r2SCAN run on Pd3Si4 in C2/m, #12 finished: a-axis length = 11.96 Å, length of lattice vector b = 3.671 Å, lattice parameter c = 5.052 Å, crystallographic density D_x = 6.495 g/cm³, average nearest-neighbor distance ⟨d_NN⟩ = 2.438 Å, lattice parameter β (conventional cell) = 95.56 °
r2SCAN run on ScBi3Ru2O9 in C2/m, #12, at a pressure of 5 GPa finished: a-axis length = 16.70 Å, length of lattice vector b = 5.758 Å, lattice parameter c = 3.982 Å, crystallographic density D_x = 8.858 g/cm³, average nearest-neighbor distance ⟨d_NN⟩ = 2.058 Å, minimum distance from Bi to its nearest neighbors = 2.286 Å
r2SCAN run on Zr2RuPt3Si4 in P-4m2, #115, at a pressure of 5 GPa finished: a-axis length = 3.884 Å, lattice parameter c = 10.36 Å, crystallographic density D_x = 10.43 g/cm³, average nearest-neighbor distance ⟨d_NN⟩ = 2.477 Å, minimum distance from Zr to its nearest neighbors = 2.893 Å, d_max from Zr to its first coordination shell = 3.097 Å
PBEsol run on Fe2CoB2 in Immm, #71, at a pressure of 10 GPa finished: a-axis length = 2.992 Å, length of lattice vector b = 4.283 Å, lattice parameter c = 6.296 Å, crystallographic density D_x = 7.912 g/cm³, average nearest-neighbor distance ⟨d_NN⟩ = 1.940 Å, minimum distance from Fe to its nearest neighbors = 2.130 Å
r2SCAN run on Zr2AgNi3In2 in P-4m2 finished: a-axis length = 4.487 Å, lattice parameter c = 6.509 Å, crystallographic density D_x = 8.817 g/cm³, average nearest-neighbor distance ⟨d_NN⟩ = 2.735 Å, minimum distance from Ni to its nearest neighbors = 2.697 Å, d_max from Ni to its first coordination shell = 3.255 Å
r2SCAN run on L10 TiRh finished: a-axis length = 2.950 Å, lattice parameter c = 3.393 Å, crystallographic density D_x = 8.480 g/cm³, average nearest-neighbor distance ⟨d_NN⟩ = 2.689 Å, minimum distance from Rh to its nearest neighbors = 2.689 Å, d_max from Rh to its first coordination shell = 2.950 Å; vs expt.: a = 4.173 Å (CuAu type); TiRh (phase not stated): density 8.31 g/cm³
r2SCAN run on LaPtPd2Ga2 in Cmmm, #65, biaxially strained by -3.6% in the (010) plane finished: a-axis length = 5.428 Å, length of lattice vector b = 10.08 Å, lattice parameter c = 3.856 Å, crystallographic density D_x = 10.80 g/cm³, average nearest-neighbor distance ⟨d_NN⟩ = 2.626 Å, minimum distance from Ga to its nearest neighbors = 2.498 Å
r2SCAN run on V4InAlC2 in P-6m2 finished: a-axis length = 2.951 Å, lattice parameter c = 13.33 Å, crystallographic density D_x = 6.107 g/cm³, average nearest-neighbor distance ⟨d_NN⟩ = 2.219 Å
HSE06 run on Sc4TeSe5 in C2, #5, uniaxially strained by +2.4% along [100] finished: a-axis length = 12.14 Å, length of lattice vector b = 6.788 Å, lattice parameter c = 7.488 Å, crystallographic density D_x = 4.580 g/cm³, average nearest-neighbor distance ⟨d_NN⟩ = 2.697 Å, minimum distance from Te to its nearest neighbors = 2.861 Å
HSE06 run on rhombohedral BiAlO3 in R3c finished: a-axis length = 5.365 Å, lattice parameter c = 13.36 Å, crystallographic density D_x = 8.495 g/cm³, average nearest-neighbor distance ⟨d_NN⟩ = 1.947 Å, minimum distance from Bi to its nearest neighbors = 2.265 Å, d_max from Bi to its first coordination shell = 2.550 Å; vs expt.: a = 5.375, c = 13.393 Å (trigonal), density 8.201 g/cm³ (perovskite, from unit-cell volume)
r²SCAN+D3(BJ) run on C6H12AgN2O8 in P-1 finished: a-axis length = 4.642 Å, length of lattice vector b = 6.449 Å, lattice parameter c = 9.112 Å, crystallographic density D_x = 2.201 g/cm³, average nearest-neighbor distance ⟨d_NN⟩ = 1.156 Å, minimum distance from H to its nearest neighbors = 0.978 Å
HSE06 run on Sr5N2Se2 in C2/m, #12, at a pressure of 4 GPa finished: a-axis length = 13.67 Å, length of lattice vector b = 5.030 Å, lattice parameter c = 7.730 Å, crystallographic density D_x = 4.691 g/cm³, average nearest-neighbor distance ⟨d_NN⟩ = 2.607 Å, minimum distance from N to its nearest neighbors = 2.424 Å
r2SCAN run on Ca2In in Pnma, #62 finished: a-axis length = 7.253 Å, length of lattice vector b = 5.370 Å, lattice parameter c = 9.937 Å, crystallographic density D_x = 3.347 g/cm³, average nearest-neighbor distance ⟨d_NN⟩ = 3.279 Å, minimum distance from Ca to its nearest neighbors = 3.222 Å; vs expt.: a = 7.275, b = 5.371, c = 9.99 Å (diffraction, on the paper's own axes)
r2SCAN run on Ti3CrAl2C2 in P3m1, #156 finished: a-axis length = 3.000 Å, lattice parameter c = 13.40 Å, crystallographic density D_x = 4.349 g/cm³, average nearest-neighbor distance ⟨d_NN⟩ = 2.237 Å
PBEsol run on Zr6FeCd5 in Immm finished: a-axis length = 4.815 Å, length of lattice vector b = 7.043 Å, lattice parameter c = 14.17 Å, crystallographic density D_x = 8.052 g/cm³, average nearest-neighbor distance ⟨d_NN⟩ = 2.806 Å
PBEsol run on K2HgSnSe4 in I-42m finished: a-axis length = 8.010 Å, lattice parameter c = 6.971 Å, crystallographic density D_x = 5.297 g/cm³, average nearest-neighbor distance ⟨d_NN⟩ = 2.783 Å; vs expt.: a = 8.068, c = 6.95 Å (diffraction); K2HgSnSe4 (tetragonal): density 5.256 g/cm³ (calculated from X-ray cell)
r2SCAN run on Ag5Si in Amm2, #38, uniaxially strained by +3% along [100] finished: a-axis length = 4.825 Å, length of lattice vector b = 2.848 Å, lattice parameter c = 14.91 Å, crystallographic density D_x = 9.195 g/cm³, average nearest-neighbor distance ⟨d_NN⟩ = 2.831 Å, minimum distance from Si to its nearest neighbors = 2.819 Å
r2SCAN run on TaNb3As2P2 in C2, #5, biaxially strained by +1.5% in the (001) plane finished: a-axis length = 4.870 Å, length of lattice vector b = 11.78 Å, lattice parameter c = 4.768 Å, crystallographic density D_x = 8.153 g/cm³, average nearest-neighbor distance ⟨d_NN⟩ = 2.564 Å, minimum distance from P to its nearest neighbors = 2.547 Å
r2SCAN run on AuSnSb in P2_13, #198 finished: a-axis length = 6.687 Å, crystallographic density D_x = 9.717 g/cm³, average nearest-neighbor distance ⟨d_NN⟩ = 2.773 Å, minimum distance from Sb to its nearest neighbors = 2.771 Å, d_max from Sb to its first coordination shell = 2.877 Å
PBEsol run on Pd4Se in P-421c finished: a-axis length = 5.218 Å, lattice parameter c = 5.639 Å, crystallographic density D_x = 10.92 g/cm³, average nearest-neighbor distance ⟨d_NN⟩ = 2.453 Å; vs expt.: a = 5.23, c = 5.643 Å, density 10.74 g/cm³ (pycnometry)
r2SCAN run on BaSrTiRuO6 in F-43m, #216, uniaxially strained by +4.5% along [111] finished: a-axis length = 7.978 Å, crystallographic density D_x = 6.159 g/cm³, average nearest-neighbor distance ⟨d_NN⟩ = 2.142 Å, minimum distance from Ti to its nearest neighbors = 1.983 Å, d_max from Ti to its first coordination shell = 1.983 Å, mean lateral strain ε_lat = -1.125 %
r2SCAN run on GaSc2N3 in Amm2, #38 finished: a-axis length = 4.500 Å, length of lattice vector b = 3.587 Å, lattice parameter c = 18.86 Å, crystallographic density D_x = 4.399 g/cm³, average nearest-neighbor distance ⟨d_NN⟩ = 2.060 Å
HSE06 run on Hg2Zn3S5 in R3m, #160 finished: a-axis length = 3.960 Å, lattice parameter c = 49.17 Å, crystallographic density D_x = 5.650 g/cm³, average nearest-neighbor distance ⟨d_NN⟩ = 2.389 Å, minimum distance from S to its nearest neighbors = 2.334 Å, d_max from S to its first coordination shell = 2.529 Å
HSE06+D3 run on sulfurous anhydride (SO2) in Aea2, #41, at a pressure of 6 GPa finished: a-axis length = 5.534 Å, length of lattice vector b = 5.428 Å, lattice parameter c = 5.513 Å, crystallographic density D_x = 2.569 g/cm³, average nearest-neighbor distance ⟨d_NN⟩ = 1.423 Å, minimum distance from S to its nearest neighbors = 1.423 Å; vs expt.: SO2 (Aea2): a = 6.07, b = 5.94, c = 6.14 Å (143 K, diffraction, on the paper's own axes); SO2 (phase not stated) at ambient pressure: density 1.928 g/cm³ (82 K)
r2SCAN run on CaAu5Si2 in Immm, #71 finished: a-axis length = 4.260 Å, length of lattice vector b = 7.138 Å, lattice parameter c = 10.02 Å, crystallographic density D_x = 11.79 g/cm³, average nearest-neighbor distance ⟨d_NN⟩ = 2.508 Å, minimum distance from Ca to its nearest neighbors = 3.318 Å
r2SCAN run on tetragonal zircon bismuth vanadium tetraoxide in I4_1/amd, #141, biaxially strained by -1.2% in the (001) plane finished: a-axis length = 7.222 Å, lattice parameter c = 6.505 Å, crystallographic density D_x = 6.341 g/cm³, average nearest-neighbor distance ⟨d_NN⟩ = 1.822 Å, minimum distance from Bi to its nearest neighbors = 2.353 Å, d_max from Bi to its first coordination shell = 2.526 Å; vs expt.: unstrained BiVO4 (I41/amd): a = 7.3, c = 6.457 Å (powder); unstrained BiVO4 (dreyerite, I41/amd): density 6.25 g/cm³ (X-ray)
r2SCAN run on Cd4SnO5 in R3m, #160, at a pressure of 8 GPa finished: a-axis length = 3.620 Å, lattice parameter c = 40.24 Å, crystallographic density D_x = 7.075 g/cm³, average nearest-neighbor distance ⟨d_NN⟩ = 2.147 Å, mean Sn-site bond distance (CN = 4) = 2.113 Å
PBEsol run on LaLuAl2O6 in P-3m1, #164 finished: a-axis length = 3.534 Å, lattice parameter c = 11.38 Å, crystallographic density D_x = 6.261 g/cm³, average nearest-neighbor distance ⟨d_NN⟩ = 1.941 Å
r²SCAN+D3(BJ) run on TiPt2SSe5 in P3m1, #156 finished: a-axis length = 3.639 Å, lattice parameter c = 16.65 Å, crystallographic density D_x = 7.524 g/cm³, average nearest-neighbor distance ⟨d_NN⟩ = 2.502 Å, minimum distance from Pt to its nearest neighbors = 2.420 Å, d_max from Pt to its first coordination shell = 2.496 Å
HSE06+D3 run on disilicon hexabromide (SiBr3) in R-3, #148 finished: a-axis length = 6.820 Å, lattice parameter c = 22.13 Å, crystallographic density D_x = 2.993 g/cm³, average nearest-neighbor distance ⟨d_NN⟩ = 2.198 Å
PBEsol run on Ag4C4N4Te3S in Pm, +4.5% biaxial strain in the (001) plane finished: a-axis length = 7.757 Å, length of lattice vector b = 4.683 Å, lattice parameter c = 11.72 Å, crystallographic density D_x = 3.711 g/cm³, average nearest-neighbor distance ⟨d_NN⟩ = 1.616 Å, minimum distance from Ag to its nearest neighbors = 2.167 Å
r2SCAN run on Ta2GaC MAX phase, at a pressure of 16 GPa finished: a-axis length = 3.036 Å, lattice parameter c = 13.33 Å, crystallographic density D_x = 13.85 g/cm³, average nearest-neighbor distance ⟨d_NN⟩ = 2.292 Å, minimum distance from Ta to its nearest neighbors = 2.146 Å, d_max from Ta to its first coordination shell = 2.146 Å; vs expt.: Ta2GaC (P63/mmc) at ambient pressure: a = 3.104, c = 13.57 Å (cell quoted from ICSD 617926), density 13.05 g/cm³ (theoretical density from lattice parameters)